Calculated properties

According to DFT-PBEsol, Nd2MnReGa2 (space group P-4m2, #115) has a magnetic moment of 1.6 μ_B/atom.
At the SOGGA level, PdNiSn4 (space group P4/mmm, #123) (+2.25% uniaxial deformation along [001], cell otherwise fixed) shows a mean density of states in a window of roughly ±0.2 eV centred on EF of 0.412 states/eV per atom, an E(ε) − E(0) of 4.719 meV/atom and a tension-positive uniaxial stress of 3.200 GPa.
At the DFT-r2SCAN level, Ca2TiSnO6 (space group Fm-3m, #225) (using the Pb2TiSnO6 cell parameters) (remark: doubtful) shows an electron band mass of 2.51 m_0.
At the HSE06+BSE level, indium orthoniobate (space group P2/c, #13) (-1% isotropic strain within the (001) plane) shows an electron–hole binding energy of the lowest direct excitonic state of 0.585 eV, an EX (lowest bright state) of 4.581 eV and a refractive index at λ = 589 nm from the Bethe–Salpeter equation of 2.302.
According to DFT-r2SCAN, Mg2AlBiO6 (space group R3, #146) (+1.6% isotropic strain within the (0001) plane) has a volume of 11 Å³ per atom.
At the optB88-vdW level, Mn2SeTe (space group P3m1, #156) (using the Cd2SeTe cell parameters) shows a largest single-site spin moment (m_max) of 4.426 Bohr magnetons.
According to rVV10, C4H9NO4Se (space group Pc, #7) (remark: doubtful) has an electron band mass of 2.89 m_0.
According to DFT-r2SCAN, Y4Zn3In (space group R-3m, #166) (+1% isotropic strain within the (11-20) plane) has a volume of 24 Å³ per atom.
At the MACE-MPA-0 (machine-learned potential) level, NbAu2Zn (space group Fm-3m) shows a volume of 17 Å³ per atom.
According to DFT-PBEsol, ScGaNb2O8 (space group P-1) (+1.5% biaxial strain in the (010) plane) (remark: doubtful) has a hole eff. mass (directional harmonic avg.) of 2.210 m_0.
At the PBEsol+U level, calcite-type iron(III) borate shows a largest single-site spin moment (m_max) of 3.988 Bohr magnetons. In the lab, it shows an ordered moment of 4.7 μB (for Fe, 77 K).
At the DFT-PBEsol level, La2NBi (space group P4/nmm, #129) shows a ΔEf of -1.3 eV atom⁻¹.
According to LDA (VWN), Cd2ScPd3 (space group P4/mmm, #123) has a mean density of states in a window of roughly ±0.2 eV centred on EF of 0.350 states/eV per atom.
At the r2SCAN+D3(BJ) level, elemental selenium (space group R-3m, #166) (at a pressure of 1.5 GPa) shows a volume of 25 Å³ per atom. Experiment gives Se (P21/c) at ambient pressure a volume of 29.81 Å³/atom (299 K, diffraction).
According to B1WC, β-indium(II) selenide has a computed VBM–CBM gap of 1.3 eV. Experiment gives it a band gap of 1.34 eV (as the energy of the lowest free exciton, at 17 K, by optical absorption, on a single crystal).
At the SevenNet-0 (machine-learned potential) level, Cs2Zn2BiP (space group P-6m2, #187) shows a ΔEf of -0.3 eV atom⁻¹.
According to HSE06+D3, LaFCl2 (space group R3m) (at 8 GPa) has a (V − V0)/V0 of -18.58 %.
At the DFT-PBEsol level, MnFe4Co4Ni (space group P4mm, #99) shows a magnetic moment of 1.4 μ_B/atom.
At the PET-OMat-S (machine-learned potential) level, Pb4P5N3 (space group R3, #146) shows a C44 of 9.23 GPa, a Voigt-Reuss-Hill Poisson ratio ν_VRH of 0.388, a longitudinal acoustic velocity (polycrystalline average) of 2.245 km/s, a polycrystalline transverse sound velocity of 0.959 km/s and a Debye temperature from elastic constants of 114.5 K.
At the DFT-PBEsol level, BeZn3Se4 (space group P-43m, #215) (-3% [001] uniaxial strain) shows a volume of 21 Å³ per atom.
According to rVV10, C4H5BrN2O (space group P-1) has a lowest q = 0 optical phonon frequency ν_opt (minus sign if imaginary) of 35.45 cm⁻¹.
At the HSE06+D3 level, C6H10S2 (space group P21/c) (+1.5% biaxial strain in the (001) plane) shows an electron band mass of 0.89 m_0.
At the DFT (LDA) level, Cd2Al3GaSe8 (space group C2, #5) (remark: doubtful: it includes the strain energy of another functional's geometry) shows a ΔEf of -0.7 eV atom⁻¹.
At the DFT-PBEsol level, BaNiGe2 (space group Cmcm, #63) shows a volume of 21 Å³ per atom.
According to SevenNet-0+D3(BJ) (machine-learned potential), Na2ScBiSe2S2 (space group P2/m, #10) (+1% isotropic strain within the (001) plane) has an E(ε) − E(0) of 1.211 meV/atom and an avg. in-plane stress (+ = tension) of 0.837 GPa.
At the rVV10 level, PdSe2Br6 (space group P-1, #2) shows a ΔEf of -0.5 eV atom⁻¹.
At the rev-vdW-DF2 level, Pd5SnTe2 (space group I4/mmm, #139) shows a ΔEf of -0.4 eV atom⁻¹.
According to EAM (force field), WMo6 (space group C2/m, #12) ((001)-plane biaxial strain: +1.6%, cell clamped out of plane) has an E(ε) − E(0) of 15.16 meV/atom and an avg. in-plane stress (+ = tension) of 9.323 GPa.
At the DFT-PBEsol level, beta-wolfram (-1.5% uniaxial deformation along [110], cell otherwise fixed) shows an E(ε) − E(0) of 6.074 meV/atom and a tension-positive uniaxial stress of -8.061 GPa.
At the DFT-r2SCAN level, Sc3Sb2Te (space group P63/mmc) shows a ΔEf of -1.2 eV atom⁻¹.
At the DFT-HSE06 level, Gd2Rh3Al (space group R-3m, #166) shows a C13 of 91.36 GPa, a C33 of 256.9 GPa, a C44 of 25.57 GPa, a largest single-site spin moment (m_max) of 7.120 Bohr magnetons, a Voigt-Reuss-Hill Poisson ratio ν_VRH of 0.336 and a longitudinal acoustic velocity (polycrystalline average) of 4.424 km/s.
According to SevenNet-l3i5 (machine-learned potential), Sr6ZnAl (space group Cmmm, #65) has a Voigt–Reuss–Hill shear modulus of 10.88 GPa, a Young's modulus (Voigt–Reuss–Hill average) of 27.21 GPa, a Voigt-Reuss-Hill Poisson ratio ν_VRH of 0.250, a longitudinal acoustic velocity (polycrystalline average) of 3.317 km/s, a polycrystalline transverse sound velocity of 1.916 km/s and a Debye temperature from elastic constants of 180.4 K.